{"formula": "monoclinic Na3PaSn2S6", "sg": "No. 12", "xc": "DFT-r2SCAN", "calculated electronic band gap [eV]": 1.23}
{"formula": "SrCd2Cl6", "sg": "P-31m", "xc": "r2SCAN+rVV10", "CBM effective mass [m_0]": 0.43}
{"formula": "tetragonal GaSb", "sg": "No. 136", "expt.": "GaSb (F-43m): electron mass 0.039 m_e; GaSb (cubic, F-43m): electron mass 0.041 m_e", "xc": "r2SCAN+rVV10", "m_e* (∥ ab) [m_0]": 0.16, "m_e* along c [m_0]": 0.34}
{"formula": "ZrW5Mo6", "sg": "Immm", "xc": "DFT-r2SCAN", "mean Bader basin volume V_Bader of Zr [Å³]": 12.8, "mean Bader basin volume V_Bader of W [Å³]": 17.1, "mean Bader basin volume V_Bader of Mo [Å³]": 15.9}